Computed values

- NaSnGaF6 (P312, #149): mBEEF hole mass (harmonic mean over directions) 1.128 m_e
- ZrPt2Se6 (P-3m1, #164), at a pressure of 8 GPa: HSE06+D3(BJ) volume 18.8 Å³/atom
- PdAuAgIn2 (P3m1, #156): DFT-r2SCAN volume 20.2 Å³/atom
- ZnMg4Se2Te3 (I-4m2, #119): DFT (LDA) mean electron effective mass 0.15 m_e
- RbPbTlBr6 (P312): DFT (LDA) mean electron effective mass 0.96 m_e
- B2NAs (I-42d): PET-MAD-S 1.6 (machine-learned potential) volume 9.3 Å³/atom
- ordered SnS1.5Te0.5 (P-3m1, #164), (0001) in-plane biaxial strain of -0.5%: HSE06+D3(BJ) volume 23.9 Å³/atom
- HfS (hafnium monosulfide) (I4_1md, #109), (001) in-plane biaxial strain of -2%: DFT-PBEsol volume 16.2 Å³/atom
- LaRu2Si2N (I4/mmm, #139): r2SCAN+rVV10+SOC density of states within about 0.4 eV of the Fermi level 0.325 states/eV per atom
- Ni2In-type MnCoGe: HSEsol theoretical band gap 0.00 eV
- Ni5InTe (P4/mmm, #123): OFR2 formation energy -0.06 eV/atom
- AlTaO4 (aluminum tantalate) (C2/m, #12): r2SCAN+rVV10 volume 11.7 Å³/atom; vs lab value: volume 11.73 Å³/atom (diffraction)
- Li2CdSiSe2STe (Cm, #8), (001) in-plane biaxial strain of +2.4%: DFT-r2SCAN lowest optical phonon at the zone centre (negative if imaginary) 55.46 cm⁻¹, mean electronic relative permittivity 5.507, long-wavelength refractive index (mean over directions) 2.347
- In2Ga2STeSe2 (Pm, #6): HSE06+D3(BJ) bulk modulus 31 GPa
- ZrVNb2N4 (P3m1, #156): DFT-HSE06 theoretical band gap 0.00 eV
- ordered Mg0.5Zn0.5O (R3m, #160): GW (G0W0 from PBE) theoretical smallest direct gap 3.413 eV; vs lab value: Mg0.5Zn0.5O (alloy, P63mc): band gap 4.5 eV (film)